According to MACE-MPA-0 (machine-learned potential), hexagonal IrMo (space group P6̄m2, No. 187) has a formation energy of -0.20 eV per atom. According to DFT-PBE, cubic CuPt (space group Pm3̄m, No. 221) (remark: doubtful: it includes the strain energy of another functional's geometry) has a formation energy of -0.08 eV per atom. According to PET-OMat-S (machine-learned potential), a sheet of MgMnCl4 has a formation energy of -1.67 eV per atom. According to DFT-PBEsol, Hf5CoSn3 (space group P63/mcm) has a formation energy of -0.47 eV per atom. According to DFT-PBEsol, Sc3TaO7 (space group C2221) (remark: doubtful: it includes the strain energy of another functional's geometry) has a formation energy of -3.41 eV per atom. When CdO3Ti (R-3) is measured, the formation enthalpy is -1231 kJ/mol (298 K, Barin's thermochemical tables). According to SevenNet-l3i5 (machine-learned potential), ilmenite CdO₃Ti has a formation energy of -2.27 eV per atom. At the rSCAN level, tetragonal Hf₃Nb₂O₁₀ (space group I4/mmm, No. 139) shows a formation energy of -3.30 eV per atom. According to DFT-PBEsol, tetragonal Mn₃Rh₃Sn₂ (space group P4mm, No. 99) has a formation energy of -0.09 eV per atom. According to DFT-r2SCAN, VWO5 (space group I4mm) has a formation energy of -2.23 eV per atom. At the DFT-r2SCAN level, monoclinic In₃N₇Sc₄ (space group C2/m, No. 12) shows a formation energy of -1.19 eV per atom. According to DFT-PBEsol, orthorhombic B₃NP₂ (space group Cmc2₁, No. 36) has a formation energy of -0.36 eV per atom. At the r2SCAN+SOC level, rhombohedral Cd₆S₃Se₅Zn₂ (space group R3m, No. 160) (remark: doubtful: it includes the strain energy of another functional's geometry) shows a formation energy of -0.64 eV per atom. In experiments on SZn (phase not stated), the formation enthalpy is -1.05 eV/atom (298 K). At the DFT (LDA) level, wurtzite SZn (space group P6₃mc, No. 186) (wurtzite input cell) (remark: doubtful: it includes the strain energy of another functional's geometry) shows a formation energy of -0.88 eV per atom. According to DFT (LDA), tetragonal Ba₃HfO₉Sn₂ (space group P4/mmm, No. 123) (remark: doubtful: it includes the strain energy of another functional's geometry) has a formation energy of -3.02 eV per atom. According to DFT-PBE, Heusler MnRh2Sn (space group Fm-3m) has a formation energy of -0.42 eV per atom. According to optB88-vdW, orthorhombic CGePbSn (space group Pmm2, No. 25) has a formation energy of 0.84 eV per atom. At the optB88-vdW level, trigonal C₆PbSi₅ (space group P3m1, No. 156) (remark: doubtful: it includes the strain energy of another functional's geometry) shows a formation energy of 0.18 eV per atom. According to DFT-PBEsol, hexagonal O₄SnTi (space group P6₃mc, No. 186) has a formation energy of -2.18 eV per atom. At the DFT-PBE level, Ca2SmFe6Zn9 (space group P6/mmm) shows a formation energy of -0.02 eV per atom. According to DFT-PBE, trigonal PbSb₂Si (space group P3m1, No. 156) (remark: doubtful: it includes the strain energy of another functional's geometry) has a formation energy of 0.31 eV per atom. At the PBE+U level, Ba2CrAlO5 (space group Imma) shows a formation energy of -3.00 eV per atom. According to PBE+D3, monoclinic BiSbTe₃ (space group C2/m, No. 12) (remark: doubtful: it includes the strain energy of another functional's geometry) has a formation energy of -0.12 eV per atom. According to vdW-DF2, monoclinic Na₂O₂Pb (space group C2/c, No. 15) has a formation energy of -1.45 eV per atom. According to SevenNet-0 (machine-learned potential), MgZn5S3Se3 (space group P3m1) has a formation energy of -0.85 eV per atom.